Calculations on tetragonal iron(III) vanadate [#109] with r²SCAN+U yield an energy of formation of -2.0 eV per atom. As measured, FeVO4 (P-1) has a formation enthalpy of -2.0072 eV/atom (298 K).

With r²SCAN+rVV10, we obtain for orthorhombic ZnZr2N [#63] a net moment of 0.0 μB per atom.

Calculations on orthorhombic Al5ZnFe2 [#58] (nonmagnetic calculation) with r2SCAN yield a volume of 15 Å³ per atom.

With r²SCAN+U, we obtain for trigonal CoNi2Cl6 [#162] a calculated least direct gap of 3.21 eV.

With r2SCAN, we obtain for monoclinic IrRhO4 [#13] an energy of formation of -0.9 eV per atom.

Calculations on rhombohedral MnNaAsO4 [#148] with r²SCAN+U yield a largest atomic moment of 4.22 μB, a magnetisation of 0.00 T and a lead of parallel spins over the best other order of -54 meV per magnetic atom.

Calculations on monoclinic CuAgK2Cl6 [#14] with r²SCAN+rVV10 yield a net moment of 0.0 μB per atom.

Calculations on tetragonal SnK2SiTe4 [#121] with r²SCAN+rVV10 yield a volume of 34 Å³ per atom.

With r²SCAN linear response, mean field, we obtain for CsTcP [P4/nmm] a mean-field Néel temperature by linear response of 171 K.

Calculations on orthorhombic silver(I) selenide [#36] with r²SCAN+rVV10 yield a volume of 20 Å³ per atom. Experimentally, Ag2Se (P212121) has a volume of 19.80 Å³/atom (diffraction).

Calculations on tetragonal Mg2Ba [#141] with PBE yield a volume of 39 Å³ per atom. Experimentally, Mg2Ba (P63/mmc) has a volume of 34.04 Å³/atom (293 K, diffraction).

Calculations on AgAuCl4 [P4/mbm] with rev-vdW-DF2 yield a net moment of 0.0 μB per atom.

Calculations on orthorhombic AuRbSe [#63] with HSE06 yield a net moment of 0.0 μB per atom.

Calculations on HfNi3Au2 [Pmn21] with r2SCAN yield a bulk modulus of 194 GPa.

With r2SCAN, we obtain for Y2BiGaO6 [Cmc21] an energy of formation of -2.8 eV per atom.

Calculations on rhombohedral TcMnBr6 [#148] with r²SCAN+U yield a density of 4.84 g/cm³ and an energy above competing phases of 62 meV/atom.

Calculations on tetragonal SnBiO2Br [#107] with r²SCAN+rVV10 yield a net moment of 0.0 μB per atom.

With r²SCAN+U, we obtain for monoclinic Mn3Ge2O8 [#5] a largest atomic moment of 4.16 μB, a magnetisation of 0.00 T and a lead of parallel spins over the best other order of -7 meV per magnetic atom.

Calculations on beta-manganese pyrovanadate with HSE06 yield an energy of formation of -2.3 eV per atom.

With r2SCAN, we obtain for monoclinic tantalum dioxychloride [#14] a net moment of 0.0 μB per atom.

With HSEsol, we obtain for rhombohedral thallium bismuth telluride [#166] a calculated band gap of 0.6 eV.

Calculations on CsAuF4 [Immm] with HSE06 yield a volume of 20 Å³ per atom.

Calculations on Mn4RuPt3 [I4/mmm] with PBE yield a net moment of 0.0 μB per atom.

With r2SCAN, we obtain for rhombohedral Tl2GeTeO6 [#146] a shear modulus of 21 GPa and a Young's modulus of 51 GPa.